First-principles data

Gd1 H6 Mn1 Os1 in F-43m / r2SCAN / largest atomic moment: 6.99 μB / magnetisation: 0.42 T / size of the spin polarisation at Fermi level: 98 % / lead of parallel spins over the best other order: -51 meV per magnetic atom
Bi3 Pa2 Si1 Th3 in P63/mcm / r²SCAN+rVV10 / largest atomic moment: 0.83 μB / magnetisation: 0.10 T / size of the spin polarisation at Fermi level: 6 % / lead of parallel spins over the best other order: 4.9 meV per magnetic atom
H1 Ni5 Th1 in P3m1 / r2SCAN (remark: the magnetic order is undecided) / largest atomic moment: 0.12 μB / magnetisation: 0.06 T / size of the spin polarisation at Fermi level: 51 % / lead of parallel spins over the best other order: 1 meV per magnetic atom
Cr3 N4 Ti1 in Pm-3m / r2SCAN / largest atomic moment: 2.31 μB / magnetisation: 0.43 T / size of the spin polarisation at Fermi level: 16 % / lead of parallel spins over the best other order: -61 meV per magnetic atom
Li2 Mn1 O6 W1 in R3 / r2SCAN / largest atomic moment: 2.39 μB / magnetisation: 0.00 T / lead of parallel spins over the best other order: -7 meV per magnetic atom
Gd1 H4 Ir2 Sc1 in Amm2 / r2SCAN (remark: the magnetic order is undecided) / largest atomic moment: 6.87 μB / magnetisation: 0.00 T / size of the spin polarisation at Fermi level: 0.0 % / lead of parallel spins over the best other order: -3.2 meV per magnetic atom
Sc3I5Br in P3m1 / r²SCAN+rVV10 (remark: the magnetic order is undecided) / largest atomic moment: 0.64 μB / magnetisation: 0.08 T / size of the spin polarisation at Fermi level: 38 % / lead of parallel spins over the best other order: 2 meV per magnetic atom
Ba1 Co1 H8 Mg2 in R-3m / r²SCAN+rVV10 / largest atomic moment: 0.66 μB / magnetisation: 0.00 T / size of the spin polarisation at Fermi level: 0.0 % / lead of parallel spins over the best other order: -11 meV per magnetic atom
Na1 O3 Os1 in Cmcm / r2SCAN / largest atomic moment: 1.17 μB / magnetisation: 0.00 T / lead of parallel spins over the best other order: -95 meV per magnetic atom [experiment: Na1 O3 Os1 (perovskite, Pnma): ordered moment 1 μB (for Os)]
B2 Mn1 Mo2 in P4/mbm / r2SCAN / largest atomic moment: 2.75 μB / magnetisation: 0.00 T / size of the spin polarisation at Fermi level: 0.0 % / lead of parallel spins over the best other order: -21 meV per magnetic atom
ε-Fe2N / r2SCAN (remark: the magnetic order is undecided) / largest atomic moment: 2.66 μB / magnetisation: 0.73 T / size of the spin polarisation at Fermi level: 7 % / lead of parallel spins over the best other order: -15 meV per magnetic atom [experiment: Fe2N (Pbcn): ordered moment 0.06 μB (for Fe, average moment per Fe); Fe2N (ζ, Pbcn): saturation moment per atom 0.033 μB (0 K)]
Co3 Mn1 Sn1 V1 in P3m1 / r2SCAN / largest atomic moment: 3.43 μB / magnetisation: 1.06 T / size of the spin polarisation at Fermi level: 100 % / lead of parallel spins over the best other order: 55 meV per magnetic atom